First-principles data

Within r2SCAN+D3(BJ), Al$_3$PAs$_2$ (P3m1) is found to have an atomic volume of 21.8 Å³ per atom. Within LDA, bcc K is found to have an atomic volume of 58.5 Å³ per atom. Experimentally, K (Im-3m) has a volume of 75.62 Å³/atom (diffraction). TaNbO5 (C2/m) (C2/m order with 100% unlike pairs) was studied in r2SCAN, where its atomic volume equals 17.3 Å³ per atom. Within PET-OMat-S (machine-learned potential), the Au-Ag-Sn compound AuAgSn$_2$ (P-3m1) is found to have an atomic volume of 24.1 Å³ per atom. Within r2SCAN+rVV10, AlBN$_2$ (P-62m) is found to have an atomic volume of 11.1 Å³ per atom. Na$_3$Ag$_2$NiO$_4$ (sodium silver nickel oxide) (Pmn2$_1$) was studied in PBE+U, where its atomic volume equals 14.2 Å³ per atom. Rb$_2$MgZnF$_6$ (rubidium magnesium zinc fluoride) (P4/mmm) was studied in PBEsol, where its atomic volume equals 13.6 Å³ per atom. Within LDA, BiSbTe$_3$ (P2$_1$/m) ((001) in-plane biaxial strain of -0.5%) is found to have an atomic volume of 32.2 Å³ per atom. Within LDA, AuAl (R-3m) is found to have an atomic volume of 16.2 Å³ per atom. Within PET-OMat-S (machine-learned potential), AlCo$_6$InN$_2$ (aluminum cobalt indium nitride) (P4/mmm) is found to have an atomic volume of 10.9 Å³ per atom. Within PET-OMAD-S (machine-learned potential), MoB2 (P63/mmc) is found to have an atomic volume of 9.0 Å³ per atom. In experiments on MoB2 (P6/mmm), the volume is 8.36 Å³/atom (diffraction). NbP (niobium phosphide) (I4$_1$md) was studied in PET-OMAD-S (machine-learned potential), where its atomic volume equals 15.6 Å³ per atom.